* Cd5S4Te in R3m, +1.5% uniaxial strain along [0001]: Stillinger-Weber (force field) average volume per atom 26.7 Å³/atom
* LiCrSi2O6 pyroxene in C2/c, No. 15, spin-paired calculation: r²SCAN average volume per atom 9.8 Å³/atom [expt.: LiCrSi2O6 (C2/c): volume = 10.15 Å³/atom (335 K, diffraction)]
* Ba2TiSnO6 in P4/mmm, No. 123, (001) in-plane biaxial strain of +3%: PBEsol average volume per atom 13.9 Å³/atom
* InGaAl2N4 in I-4, No. 82: PBE+D3 average volume per atom 12.0 Å³/atom
* CoPt2NiSi4 in Pm, -2% biaxial strain in the (010) plane: PBEsol average volume per atom 13.0 Å³/atom
* GaAl2PAs2 in P3m1, No. 156, under 0.5 GPa: r²SCAN average volume per atom 22.0 Å³/atom
* NiPtF6 in R-3, No. 148: PET-OMat-S (machine-learned potential) average volume per atom 12.8 Å³/atom [expt.: volume = 12.00 Å³/atom (diffraction)]
* Pd2Si in Fm-3m, +0.5% biaxial strain in the (001) plane: PBEsol average volume per atom 15.1 Å³/atom [expt.: unstrained Pd2Si (P-62m): volume = 13.94 Å³/atom (diffraction)]
* ordered Si2.5Ge0.5C2 in Imm2, No. 44: r²SCAN average volume per atom 11.9 Å³/atom
* CsMgBi in P4/nmm: revTPSS average volume per atom 38.9 Å³/atom
* InAlO3 in R-3, No. 148: PBEsol average volume per atom 10.6 Å³/atom
* Sn2GeSiO8 in Pmmm, No. 47, +1.6% [100] uniaxial strain: MACE-MPA-0 (machine-learned potential) average volume per atom 10.9 Å³/atom
* HfO2 in P42/nmc, No. 137, (001) in-plane biaxial strain of -0.5%: PET-MAD-S 1.6+D3(BJ) (machine-learned potential) average volume per atom 10.9 Å³/atom [expt.: unstrained HfO2 (P21/c): volume = 11.53 Å³/atom (diffraction)]
* Cu2InAlO4 in C2/m, +0.5% biaxial strain in the (010) plane: PET-OMat-S (machine-learned potential) average volume per atom 12.3 Å³/atom
* Al2AsSb in P-4m2: PBE average volume per atom 26.8 Å³/atom
* La2CuTiO6 in P4/mmm, No. 123, under 6 GPa: PBEsol average volume per atom 11.5 Å³/atom
* zincblende MgS, +0.75% [111] uniaxial strain: SevenNet-0+D3(BJ) (machine-learned potential) average volume per atom 22.3 Å³/atom [expt.: unstrained MgS (Fm-3m): volume = 17.61 Å³/atom (diffraction)]
* PdPtSi2 in P21/m, No. 11: MACE-MPA-0 (machine-learned potential) average volume per atom 15.0 Å³/atom
* Ta2NbTiN4 in P3m1, No. 156, (0001) in-plane biaxial strain of -0.5%: PET-OMat-S (machine-learned potential) average volume per atom 10.4 Å³/atom
* Ti4WC5 in R-3m, No. 166: GFN1-xTB (tight binding) average volume per atom 9.5 Å³/atom
* ordered Mg0.5Zn0.5O in I-42d, No. 122, (100) in-plane biaxial strain of +1%: PBE+D3 average volume per atom 12.2 Å³/atom
* Ba2CuMoSe6 in I4/m, No. 87: PBEsol average volume per atom 25.4 Å³/atom
* SC16 GaAs in Pa-3, No. 205: GFN1-xTB (tight binding) average volume per atom 22.1 Å³/atom [expt.: GaAs (F-43m): volume = 22.59 Å³/atom (diffraction)]
* Al6P2NAs3 in P31m, No. 157: MACE-MPA-0 (machine-learned potential) average volume per atom 19.7 Å³/atom